Calculated properties

Q: What does r2SCAN meta-GGA give for ordered Hg0.25Zn0.75Se0.5Te0.5 (Pmm2, no. 25) (remark: without LO-TO splitting)?
A: The ω_max(Γ) is 210 cm-1.

Task: estimate the r2SCAN+rVV10 result for rhombohedral graphite (carbon) (biaxially strained by -2% in the (0001) plane).
Answer: V/N 8.4 A^3/atom
In experiments on unstrained C (R-3m), the volume is 8.74 Å³/atom (diffraction).

Q: What does GGA-PBE give for CeAu4Si2 (Cmmm, no. 65) (biaxially strained by -3% in the (100) plane)?
A: The maximum site-projected spin moment is 0.567 μB and the mean in-plane stress (negative in compression) is -6.366 GPa.

Q: What does LAK give for HfSiGe2 (P-4m2, no. 115)?
A: The V/N is 26.1 A^3/atom.